First-principles data

* Heusler Co2TiAl (Fm-3m): r2SCAN0 cell volume per atom 13 Å³ per atom
* hexagonal O10P4 (R3c): vdW-DF3-opt2 cell volume per atom 14 Å³ per atom; vs lab value: volume 14.59 Å³/atom (diffraction)
* H3O6RbSe2 (P2_12_12_1): r2SCAN+rVV10 enthalpy of formation -1.1 eV per atom
* Fe3Al2Si3O12 (Ia-3d): DFT-LDA (remark: in its own antiferromagnetic order) net spin moment 0.0 μ_B/atom
* Na2S6Sn2Zn (Fdd2): BLYP unit-cell edge length a 13.401 Å, lattice parameter b 24.831 Å, c lattice constant 7.542 Å; vs lab value: a = 12.951, b = 23.58, c = 7.285 Å (293 K, diffraction, on the paper's own axes)
* L12 Rh3Th: LAK unit-cell edge length a 4.179 Å; vs lab value: a = 4.139 Å (Cu3Au type)
* D023 HfAl3 (I4/mmm): GGA-PBE unit-cell edge length a 3.999 Å, c lattice constant 17.199 Å; vs lab value: a = 3.988, c = 17.157 Å (diffraction)
* H9K2Re (P-62m): vdW-DF2 unit-cell edge length a 9.612 Å, c lattice constant 5.570 Å; vs lab value: a = 9.607, c = 5.508 Å (hexagonal)
* seligmannite (AsCuPbS3): HSEsol (remark: of the electrons alone, at long wavelengths) refractive index 2.83, linear birefringence 0.101
* spinel Cr2Se4Zn: PBE+U net spin moment 0.9 μ_B/atom; vs lab value: saturation moment per atom 0.8571 μB (spinel, 2 K, magnetisation)
* PbCl2-type ThS2 (Pnma): PBE0 calculated minimum direct band gap 2.46 eV
* UAs2 (P4/nmm): r2SCAN+D3 enthalpy of formation -0.9 eV per atom; vs lab value: formation enthalpy -251 kJ/mol (298 K)
* CaO5Te2 (P2_1/c): PBE0 calculated band gap 5.6 eV
* Mg2Cu (Fddd): r2SCANh unit-cell edge length a 5.237 Å, lattice parameter b 8.987 Å, c lattice constant 18.156 Å; vs lab value: a = 5.284, b = 9.07, c = 18.25 Å (diffraction, on the paper's own axes)
* L12 CrPt3: PBE+D3 cell volume per atom 15 Å³ per atom; vs lab value: volume 14.52 Å³/atom (diffraction)
* CdSb (Pbca): GGA-PBEsol C33 74.3 GPa, C44 13.0 GPa, C66 21.0 GPa
* GdPt (Pnma): MACE-MPA-0 (a learned potential that was trained on PBE), at its own relaxed structure and not DFT's cell volume per atom 23 Å³ per atom; vs lab value: volume 22.25 Å³/atom (diffraction)
* wurtz-stannite Cu2S4SiZn: vdW-DF-cx cell volume per atom 18 Å³ per atom; vs lab value: volume 18.26 Å³/atom (296 K, diffraction)
* KLuW2O8 (C2/c): LAK calculated band gap 4.3 eV
* iron pyrite (FeS2): optB86b-vdW cell volume per atom 13 Å³ per atom; vs lab value: volume 13.25 Å³/atom (diffraction)
* tetragonal SeTl: BLYP enthalpy of formation -0.3 eV per atom; vs lab value: formation enthalpy -61.3 kJ/mol (298 K)
* BiPS4 (Ibca): r2SCAN+D3 cell volume per atom 24 Å³ per atom; vs lab value: volume 24.13 Å³/atom (diffraction)
* Nowotny–Juza LiNZn: GGA-PBEsol cell volume per atom 10 Å³ per atom; vs lab value: volume 9.67 Å³/atom (diffraction)
* CdCl2 (R-3m): vdW-DF-cx enthalpy of formation -1.2 eV per atom; vs lab value: formation enthalpy -391 kJ/mol (298 K)